DFT results

compound, symmetry, functional, cell volume per atom [Å^3/atom], experiment
UTa2Nb2, R-3m, r2SCAN, 18.7, -
RbYS2, P-6m2, HSE06, 27.5, "RbYS2 (R-3m): volume = 26.95 Å³/atom (302 K, diffraction)"
KZnSb, P63/mmc, HSEsol, 30.6, volume = 31.24 Å³/atom (diffraction)
FrSrSb, P63/mmc, r2SCAN+rVV10, 39.8, -
TlSbSe2, P21/m, r2SCAN+rVV10, 28.0, TlSbSe2 (Cmmm): volume = 28.21 Å³/atom (diffraction)
Li2CuFeO4, P21/m, r2SCAN+U, 8.8, -
PaSbTe, I4/mmm, r2SCAN+rVV10, 28.4, -
Sr2ZnF6, R-3, r2SCAN, 14.1, -